DFT results

Within DFT-LDA, HfSnSSe₃ [P3m1] (under 4.5 GPa) is found to have a lowest optical phonon frequency at Γ (imaginary shown as negative) of 41.34 cm-1.
Within DFT (PBE), ordered Cd₀.₅Zn₀.₅S [P4̄m2] is found to have a computed energy band gap of 1.37 eV.
ZnGeN2 [P3m1] was studied in PET-OMAD-S (machine-learned potential), where its total-energy difference E − E_Ima2 equals -262.7 meV per atom.
Ba₂CaWO₆ (barium calcium tungstate) [I4/m] (+1.2% equibiaxial strain in (110)) was studied in DFT (PBEsol) (remark: without LO-TO splitting), where its highest Γ-point phonon frequency equals 802 cm-1. Measurements on unstrained Ba2CaWO6 (I4/m) find a highest zone-centre phonon of 834 cm⁻¹ (powder, Raman).